Calculated properties

[HSE06@PBE] CdZnSeTe (Pmm2), ε_biax = +2% in the (001) plane: theoretical smallest direct gap = 1.543 eV
[r2SCAN meta-GGA] FeCu (P4/mmm): net magnetic moment = 1.37 μB/atom; vs lab value: FeCu (alloy, Fm-3m): saturation moment per atom = 1.162 μB (0 K, saturation magnetization)
[DFT (PBE)] MnZnO2 (P3m1), spins alternating (0001) planes: net magnetic moment = 0.00 μB/atom
[PET-MAD-S 1.6 (machine-learned potential)] TlAuAs2 (P4/mmm) (remark: without LO-TO splitting): highest zone-center phonon frequency = 236 cm-1
[PET-OMAD-S (machine-learned potential)] SnGeO4 (I-4m2): lowest optical phonon at the zone centre (negative if imaginary) = 144.7 cm⁻¹
[DFT (PBEsol)] Ru2Co3Au3 (P4mm): theoretical band gap = 0.00 eV
[MACE-MPA-0 (machine-learned potential)] Co2NiCu (Pmm2): volume = 11.2 Å³/atom
[DFT (PBE)] body-centered cubic Co: net magnetic moment = 1.75 μB/atom; vs lab value: saturation moment per atom = 1.41 μB (bcc)
[RPBE] Li7SbO6 (R3), +2.4% shear, axes [1-100] and [11-20]: theoretical smallest direct gap = 2.950 eV
[PBE+D3(BJ)] CaAgAs (P-62m), +1.6% biaxial strain in the (0001) plane, other dimensions held: lowest optical phonon at the zone centre (negative if imaginary) = 73.92 cm⁻¹
[PET-OMAD-S (machine-learned potential)] Ta2O5 (Cmmm), ε_biax = +0.8% in the (001) plane: lowest optical phonon at the zone centre (negative if imaginary) = 37.48 cm⁻¹
[DFT (PBE)] theta-Al2O3, +2% strain applied along the [001] axis: hole mass (harmonic mean over directions) = 4.069 m_e, energy relative to the unstrained cell = 3.043 meV/atom, uniaxial stress, positive in tension = 4.971 GPa
[DFT (PBE)] HfZrTaN3 (P3m1), under 5 GPa: lattice constant a = 3.182 Å, lattice constant c = 15.51 Å, density = 12.03 g/cm³, mean distance to the nearest neighbour = 2.229 Å, shortest distance from Hf to its first shell of neighbours = 2.227 Å, longest distance from Hf to its first shell of neighbours = 2.263 Å
[r2SCAN0] Cu4In3GaO8 (P2/m), under 3 GPa: theoretical smallest direct gap = 2.989 eV
[PET-OMAD-S (machine-learned potential)] Cs2AgTaS4 (Fddd), +3% strain applied along the [100] axis: energy relative to the unstrained cell = 4.704 meV/atom, uniaxial stress, positive in tension = 1.575 GPa
[PBE+D3(BJ)] W3MoSe6Te2 (P3m1), ε_biax = -1.5% in the (0001) plane: volume = 20.4 Å³/atom
[DFT (PBEsol)] GaAl3O6 (R3), in the unit cell of ScAl3O6: mean distance to the nearest neighbour = 1.903 Å, mean distance from the Ga site to its 6 nearest neighbours = 2.031 Å
[PBE+D4] Zn3S2Se (C222), -2.4% strain applied along the [010] axis: theoretical smallest direct gap = 1.060 eV
[r2SCAN+rVV10] In4Sb2STe8 (C2/m): density = 6.238 g/cm³, mean distance to the nearest neighbour = 2.860 Å, lattice constant a = 20.59 Å, lattice constant b = 4.203 Å, lattice constant c = 14.06 Å, β of the conventional cell = 129.8 °
[PBE+D3(BJ)] GeSSe, sheet, -3% in-plane biaxial strain: theoretical band gap = 0.00 eV
[r2SCAN meta-GGA] Al2Cu (P-3m1), (0001) in-plane biaxial strain of +2%, no out-of-plane cell relaxation (remark: without LO-TO splitting): highest zone-center phonon frequency = 338 cm-1
[EAM (force field)] WMo2 (P-3m1), +3% uniaxial strain along [0001]: energy relative to the unstrained cell = 13.47 meV/atom, uniaxial stress, positive in tension = 8.878 GPa
[DFT (PBEsol)] WP (P-6m2), ε_biax = +3% in the (0001) plane: lowest optical phonon at the zone centre (negative if imaginary) = 372.3 cm⁻¹
[SevenNet-l3i5+D3(BJ) (machine-learned potential)] InGaS2 (P-6m2), -1.5% strain applied along the [0001] axis: volume = 23.8 Å³/atom
[PBE+D3(BJ)] 2H-SnS2: energy relative to the Fd-3m structure = -5.18 meV/atom
[DFT (PBE)] Na4SiO4 (P-1), -1% strain applied along the [010] axis: volume = 13.2 Å³/atom; vs lab value: unstrained Na4SiO4 (P-1): volume = 12.71 Å³/atom (diffraction)
[DFT-LDA] cubic perovskite KPbBr3: volume = 38.3 Å³/atom
[rev-vdW-DF2] CuGe2Zn3O6 (P4mm): volume = 13.8 Å³/atom
[MACE-MPA-0 (machine-learned potential)] Sr2SnPbO6 (P4/mmm) (remark: without LO-TO splitting): highest zone-center phonon frequency = 678 cm-1
[DFT (PBE)] Rh2CdSn (Fm-3m): density of states within about 0.2 eV of the Fermi level = 0.638 states/eV per atom, mean Fermi velocity = 3.704 10⁵ m/s
[WC] TiPtSe2Te2, sheet, uniaxial strain ε_xx = +4%, x ∥ shortest lattice vector: density of states within about 0.2 eV of the Fermi level = 0.260 states/eV per atom, energy relative to the unstrained cell = 6.728 meV/atom, uniaxial stress, positive in tension = 1.830 N/m
[GW (G0W0 from PBEsol)] Tl3SbS3 (R3m): theoretical smallest direct gap = 1.715 eV